DFT results

Sn2GeSi5 in Ima2
functional: PBEsol
formation energy: 0.12 eV/atom

CrPt3 in P63/mmc
functional: r2SCAN
net magnetic moment: 0.78 μB/atom
expt.: CrPt3 (Pm-3m): net moment = 0.63 μB/atom (from the magnetisation, on an annealed alloy)